Simulation summary

ZrSnS4, thin (110)-oriented layer, about 8 Å thick ({100} on the underlying cubic axes), with Se for the outermost S / PBE / EA 5.13 eV
TlGaSeTe [R3m], 2D slab, 3 layers / LDA (remark: doubtful) / E_vac − E_VBM 3.94 eV
ordered Hf0.5Zr0.5C [R-3m], Cl atom occupying a C lattice site, 1 in 14 / PET-OMat-S (machine-learned potential) / energy of substitution -0.13 eV
rhombohedral GeSe [R3m] / HSE06@PBE / calculated band-gap energy 0.58 eV; vs experiment: GeSe (orthorhombic distorted rocksalt, Pnma): band gap 1.1 eV
hexagonal close-packed Tl, (0001) surface plane, 13.9 Å film / PBEsol / workfunction 3.57 eV; vs experiment: Tl (P63/mmc): work function 3.84 eV (compiled value for the polycrystalline element)
Ga3Al4As7 [Cm], neutral As vacancy (site 7 of 7), 42-atom cell / PBE (remark: doubtful) / net spin magnetic moment per cell 0.333 μB / highest spin moment of any atom 0.025 μB
hcp Ag, (11-20) surface plane, 8.8 Å film / SCC-DFTB (tight binding) / surface formation energy 1.21 J/m^2; vs experiment: Ag (Fm-3m): mean surface energy 1.14 J/m² (crystal-vapor)
Zr3Cd [Pm-3m], (111) surface plane, 7.6 Å film / PBEsol / surface formation energy 1.77 J/m^2
Si5Ge3 [P-43m] / GFN1-xTB (tight binding) / Vickers hardness HV from an empirical formula 6.215 GPa / polycrystalline longitudinal sound velocity 6.412 km/s / polycrystalline transverse sound velocity 3.555 km/s / Debye temperature from elastic wave velocities 415.6 K
MgZnSiO4 [Imma], Ga substituting for Si, 1 in 4 / PBE / a-axis length 5.809 Å / lattice constant b 5.898 Å / lattice parameter c 8.264 Å / ⟨d⟩ from the doped site to its 4 NNs 1.883 Å / atomic volume change ΔΩ/Ω0 2.636 %
HfZrNbS6 [P3m1], neutral Zr antisite on the Nb site, 36-atom cell / PBEsol / density of electronic states g(E) within roughly 0.4 eV on either side of the Fermi level 0.235 states/eV per atom
ScH2Cl [P6/mmm], (11-20) surface plane, 5.4 Å film / LDA / EA 4.43 eV
Ti2Ga, thin (10-10)-oriented layer, about 8 Å thick, with Sn for the outermost Ga / PBEsol / density of electronic states g(E) within roughly 0.2 eV on either side of the Fermi level 1.357 states/eV per atom / spin polarization near the Fermi level -4.66 % / highest spin moment of any atom 0.078 μB
K2S3 [Cmc2_1], (100) surface plane, 3.6 Å film / PBE0@PBE / calculated band-gap energy 3.60 eV
scheelite-type BaWO4, neutral Cu interstitial, 24-atom cell / PBE / largest displacement of a host atom 0.608 Å
SnO2 [P3_121], (0001) surface plane, 6.3 Å film / PBEsol / EA 6.37 eV; vs experiment: SnO2 (phase not stated): electron affinity 4.3 eV (conduction band minimum relative to vacuum)
WSe2, P atom occupying a Se lattice site in a sheet, under +1% of biaxial strain in its plane, 1 in 24 / PBE / a-axis length 3.355 Å / thickness between the outermost atoms 3.402 Å / ⟨d⟩ from the doped site to its 3 NNs 2.451 Å / areal strain based on area per atom 0.000 %
ordered YTa0.5Nb0.5O4 [C2], Al atom occupying an Y lattice site (site 1 of 2), 1 in 4 / PBE0@PBE / calculated largest Eg near the Fermi energy 6.145 eV / calculated HOMO-LUMO gap 6.145 eV
willemite-II Si3N4, B atom occupying a Si lattice site, 1 in 12 / PBEsol / net spin magnetic moment per cell 1 μB / highest spin moment of any atom 0.064 μB
rhombohedral BaTiO3, Sn atom occupying a Ti lattice site, under -3% of biaxial strain in the (0001) plane, 1 in 7 / PBE (remark: doubtful: it includes the strain energy of another functional's geometry) / energy of substitution 5.81 eV
B19 TiPd, (001) surface plane, 9.8 Å film / optB86b-vdW / workfunction 4.11 eV
GeSi2N4 [P2_1/m], (010) surface plane, 4.4 Å film / revPBE / EA 5.02 eV
CoPd3Ni2 [C2/m], (100) surface plane, 19.2 Å film / LDA / surface formation energy 1.86 J/m^2
PbSnSSe [R3m], (11-20) surface plane, 8.5 Å film / PBE / EA 3.48 eV